DFT results

Pt7Ge2Si2 in P3m1, no. 156
functional: r²SCAN
density of states within about 0.4 eV of the Fermi level: 0.239 states/eV per atom

SbB2N3 in P63/mcm
functional: rev-vdW-DF2
elastic constant C13: -8.37 GPa
elastic constant C33: 134.4 GPa
elastic constant C44: 18.37 GPa

CHfSiO6 in P1, +1% biaxial strain in the (100) plane
functional: SCAN
theoretical smallest direct gap: 5.191 eV

wurtzite ZnO in P63mc
functional: PBE+D3
volume: 12.2 Å³/atom
experimental value: volume = 11.90 Å³/atom (298 K, diffraction)

tantalum dihydride in Fm-3m, no. 225
functional: LDA
volume: 7.4 Å³/atom

NbSiC2 in P63mc, no. 186
functional: SevenNet-0 (machine-learned potential)
remark: doubtful: it relaxed to a cell whose proportions differ from the given one's by over 8%
lowest optical phonon at the zone centre (negative if imaginary): 85.87 cm⁻¹

2H-SiGe
functional: PBE
shear modulus (Hill average): 55.04 GPa
Young's modulus (Hill average): 132.6 GPa
energy relative to the P3m1 structure: 13.86 meV/atom

Li9Sn4 in P63/mmc, +1.6% biaxial strain in the (0001) plane
functional: PET-MAD-S 1.6 (machine-learned potential)
energy relative to the unstrained cell: 2.388 meV/atom
mean in-plane stress, positive in tension: 1.226 GPa

GaCu2AlO4 in P-3m1, no. 164
functional: MACE-MPA-0 (machine-learned potential)
shear modulus (Hill average): 64.24 GPa
Young's modulus (Hill average): 168.8 GPa
elastic constant C11: 232.9 GPa
elastic constant C12: 79.46 GPa
elastic constant C13: 86.83 GPa
elastic constant C33: 445.0 GPa

Sc2BAlN4 in P4/mmm, no. 123
functional: PBEsol
volume: 9.6 Å³/atom

InAgB4C4 in P2/m, no. 10
functional: PBE
formation energy: 0.27 eV/atom

NiMoSi in F-43m, no. 216
functional: PBE
magnetic moment: 0.53 μB/atom